NaH8BC4O4 (C2/c): theory against experiment

Volume. Calculations give 8.61 Å³/atom with r2SCAN+rVV10. Measurements give 9.01 Å³/atom (113 K, diffraction).